Calculated properties

Compound, Space group, Method, Remark, Highest zone-center phonon frequency [cm-1], measured
MgGa₂GeN₄, Pmm2, PET-MAD-S 1.6 (machine-learned potential), without LO-TO splitting, 775, -
Te, P3₁21, DFT-LDA, without LO-TO splitting, 124, highest zone-centre phonon = 141 cm⁻¹ (Raman at room temperature)